orthorhombic Pt2Al (space group Pmma) was studied in r²SCAN, where its ΔHf equals -0.91 eV per atom. Experiment gives it a formation enthalpy of -264 kJ/mol, or -0.9121 eV/atom (quoted from the de Boer 1988 and Pretorius 1991 compilations).
Fe2TeO6 (space group P42/mnm) was studied in r2SCAN+U, where its ΔHf equals -1.51 eV per atom.
Within r²SCAN, orthorhombic LaNiIr (space group Imma) is found to have a ΔHf of -0.57 eV per atom.
Within r²SCAN, hexagonal YPd3Zn2 (space group P63/mmc) is found to have a ΔHf of -0.73 eV per atom.
Within HSE06+D3, CsKSn2O3 (space group R-3m) is found to have a ΔHf of -1.50 eV per atom.
D019 Fe3Ga (space group P63/mmc) was studied in PBEsol, where its ΔHf equals -0.10 eV per atom.
orthorhombic MgCuZn (space group Imma) was studied in r²SCAN, where its ΔHf equals -0.21 eV per atom.
SrLaCu4 (space group Pmmm) was studied in r²SCAN, where its ΔHf equals -0.10 eV per atom.
orthorhombic Ti4Ta2Ge5 (space group Ibam) was studied in r²SCAN, where its ΔHf equals -0.58 eV per atom.
hexagonal ZrFe6Ge6 (space group P6/mmm) was studied in r²SCAN, where its ΔHf equals -0.21 eV per atom.
trigonal Mg2ZrRh3 (space group P-3m1) was studied in r²SCAN, where its ΔHf equals -0.76 eV per atom.
Within r2SCAN+rVV10, trigonal Sc2HfN3 (space group P-3m1) is found to have a ΔHf of -2.23 eV per atom.
monoclinic BaCu2Ga2 (space group C2/m) was studied in r²SCAN, where its ΔHf equals -0.30 eV per atom.
rhombohedral Ra3Y(BO3)3 (space group R-3) was studied in r²SCAN, where its ΔHf equals -3.09 eV per atom.
Within vdW-DF3-opt2, trigonal SbTe (space group P-3m1) is found to have a ΔHf of -0.10 eV per atom.
Within r²SCAN, tetragonal LiNb8Rh23 (space group P4/mmm) is found to have a ΔHf of -0.54 eV per atom.
Within r2SCANh, triclinic BaAg8Cd3Zn12Ga8S32 (space group P1) is found to have a ΔHf of -0.85 eV per atom.
Within HSE06+D3, monoclinic AgAlP2Se6 (space group C2) is found to have a ΔHf of -0.39 eV per atom.
Within r2SCANh, BiTa3O9 (space group P21/m) is found to have a ΔHf of -2.78 eV per atom.
triclinic RbSeS4 (space group P-1) was studied in r2SCAN+rVV10, where its ΔHf equals -0.38 eV per atom.
Within r2SCAN+rVV10, monoclinic OsPtSb6 (space group C2/m) is found to have a ΔHf of -0.26 eV per atom.
Within r²SCAN, tetragonal Rh3CuAl2 (space group P4/mmm) is found to have a ΔHf of -0.79 eV per atom.
Within HSE06, orthorhombic CsAsTeO6 (space group Imma) is found to have a ΔHf of -1.22 eV per atom.
hexagonal YPdPb (space group P-62m) was studied in BEEF-vdW, where its ΔHf equals -0.68 eV per atom.
monoclinic BeSiAsP (space group Cc) was studied in r2SCAN+rVV10, where its ΔHf equals -0.37 eV per atom.
Within r2SCANh, hexagonal Ti2GaN (space group P63/mmc) is found to have a ΔHf of -1.35 eV per atom.
Within r2SCAN+rVV10, rhombohedral Ba2MgCu2 (space group R-3m) is found to have a ΔHf of 0.00 eV per atom.
orthorhombic PrThRh2 (space group Amm2) was studied in r²SCAN, where its ΔHf equals -0.84 eV per atom.
monoclinic Ba2Ag2HfSe5 (space group C2/m) was studied in r2SCAN+rVV10, where its ΔHf equals -1.47 eV per atom.
triclinic La8MgGa7O24 (space group P-1) was studied in PBEsol, where its ΔHf equals -2.77 eV per atom.
monoclinic Pb2Ti3O8 (space group C2/m) was studied in HSE06, where its ΔHf equals -2.56 eV per atom.
Mn4Fe2Ga3 (space group I4/mmm) was studied in r²SCAN, where its ΔHf equals -0.08 eV per atom.